Calculated properties

formula, symmetry, system, theory, remark, result, measured
MgTi2O4, "R3m, #160", "double counting: following, bands: pbesol, kelvin: 600, wavelength: 5000", PBEsol+DMFT at 600 K with no U on the anions, -, paramagnetic gap from the DMFT optics calculation 0.0 eV; 5000 nm optical reflectivity within DMFT 86 %; absorption coefficient at a wavelength of 5000 nm from dynamical mean-field theory 22.1 per μm; DMFT optical spectral weight below 0.5 eV relative to band theory 76 %; solar absorptivity of the planar metal surface from dynamical mean-field theory 73.7 %; DMFT-calculated visible light transmission (VLT) through a 10 nm metal layer 91 %, -
MnFeAl, "P63/mmc, #194", -, r2SCAN, -, B_0 136 GPa, -
(110)-oriented Ti4VGe3 surface, "I4/mcm, #140", -, r2SCAN, -, work function φ 4.52 eV, -
La6WO12, R-3, -, r2SCAN+rVV10, -, maximum acousto-optical figure of merit n⁶p²/(ρv³) for longitudinal sound waves 1.92 10⁻¹⁵ s³/kg; maximum n⁷p²/(ρv) for Brillouin scattering 79.7 10⁻⁹ m² s/kg; pressure dependence of the mean index of refraction d⟨n⟩/dP 2.24 10⁻³ per GPa; stress-optical constant C_max 7.02 per TPa, -
BiRhS, "P213, #198", -, Boltzmann equation in r2SCAN+rVV10, -, "proportion of κ_L due to wave-like phonon tunnelling at 300 K (Boltzmann equation, r2SCAN) 0.23 %; max-to-min anisotropy ratio of the phonon thermal conductivity at 300 K from r²SCAN BTE calculations 1.00; lowest directional κ_L at 300 K (r2SCAN, phonon BTE) 29.06 W/m·K; mean ratio of phonon line width to phonon frequency at 300 K (DFT-BTE, r2SCAN) 0.49 %; Tr(κ_L)/3 at 300 K from DFT (r2SCAN) and the Boltzmann transport equation 29.06 W/m·K", -
Y3ScO6, "R-3, #148", -, Boltzmann equation in r2SCAN, -, "proportion of κ_L due to wave-like phonon tunnelling at 600 K (Boltzmann equation, r2SCAN) 11.58 %; max-to-min anisotropy ratio of the phonon thermal conductivity at 600 K from r²SCAN BTE calculations 1.11; lowest directional κ_L at 600 K (r2SCAN, phonon BTE) 5.55 W/m·K; mean ratio of phonon line width to phonon frequency at 600 K (DFT-BTE, r2SCAN) 3.22 %; r2SCAN direction-averaged lattice thermal conductivity κ_L at 600 K 5.96 W/m·K", -
La3SbN2, "Cmcm, #63", -, r2SCAN, -, density 5.66 g/cm³; signed distance to the hull of all other phases (positive above) 67 meV per atom; cohesive energy E_c 5.49 eV atom⁻¹, -
(121)-oriented La3IrSn surface, "Pnma, #62", -, r2SCAN, perhaps lowered by a distortion, surface energy 0.82 J m⁻², -
Ag2InGaTe4, I-4, -, HSE06, -, calculated direct gap E_g^dir 1.12 eV, "AgGa0.5In0.5Te2 (alloy, I-42d): band gap = 1.14 eV (film, optical absorption)"
CuTaO3, C2/m, -, r2SCAN, -, largest principal value of the r2SCAN BTE lattice thermal conductivity tensor at 300 K 4.92 W/m·K, -
inverse spinel NiFe2O4, "Imma, #74", "gap: HSE06, wavelength: 589, thickness: 50", r2SCAN+U with independent particles and HSE06's gap, -, variation of the optical absorption onset with polarisation 0.06 eV; abs. coeff. (589 nm) 0.00 per μm; theoretical maximum solar cell efficiency for a film 50 nm thick 1.3 %; ε_∞ (IPA) 5.10; V_d 11.9, "NiFe2O4 (spinel, Fd-3m): electronic permittivity = 7 (at 5000 nm, real part at about 5 um, above lattice modes, infrared optical constants)"
NbPd7, "Cmmm, #65", spin-orbit: if heavy, r2SCAN, -, "logarithmic average phonon frequency ω_log in r2SCAN, including any spin-orbit correction 15.9 meV; electron–phonon coupling constant times mean square phonon energy (r2SCAN, including any spin–orbit correction) 59 meV²", -
Ba8Bi4O3, "C2, #5", -, r2SCAN+rVV10, -, ΔH_f -1.80 eV atom⁻¹, -
Zr2AlN, Cmcm, -, r2SCAN, -, ΔH_f -1.21 eV atom⁻¹, -
Ga2Te3, "Cc, #9", -, r2SCAN, -, optical dielectric constant 9.63; frequency of the softest optical mode at the Brillouin-zone center 41 cm^-1; highest zone-centre phonon wavenumber with the longitudinal-optical (LO) correction 240 cm^-1; mean polar phonon frequency 84 cm^-1, -
Sr2MgGe2O7, "P-421m, #113", -, "MPB, on r2SCAN with the gap of HSE06", -, shortest wavelength with anomalous dispersion in a waveguide 661 nm, -
RbVO3, "Pbcm, #57", -, "G0W0 from r2SCAN, with spin-orbit coupling where it matters, averaged at 300 K, over all directions", -, direction-averaged hole mass from G0W0 6.58 m_e, -
NaCl-type YS, -, -, r2SCAN, -, G-modulus 49 GPa; elastic modulus (E) 126 GPa, "shear modulus = 48.9 GPa (from the elastic constants, on a single crystal), Young's modulus = 125.5 GPa (single crystal, isotropic average of ultrasonic single-crystal elastic constants)"
Y5Re2O12, "C2/m, #12", -, r2SCAN, the magnetic order is undecided, total magnetic moment per atom 0.00 Bohr magnetons per atom, -
ZnMoO4, P2/c, (120) surface, r2SCAN, -, surface energy 0.67 J m⁻², -
MnCu4In, "P63mc, #186", -, r2SCAN, -, density 8.55 g/cm³; signed distance to the hull of all other phases (positive above) -11 meV per atom; cohesive energy E_c 3.60 eV atom⁻¹; DOS(E_F) 0.27 per eV per atom, -
(21-30)-oriented LiPd2PtB surface, "P-62m, #189", -, r2SCAN, -, surface energy 1.55 J m⁻², -
Sc2Ge3, "Immm, #71", -, "r2SCAN, from the Fermi surface", -, directionally averaged Drude plasma energy 4.37 eV, -
(01-12)-oriented Y3Cu2Al7 surface, "R-3m, #166", -, r2SCAN, -, surface energy 1.39 J m⁻², -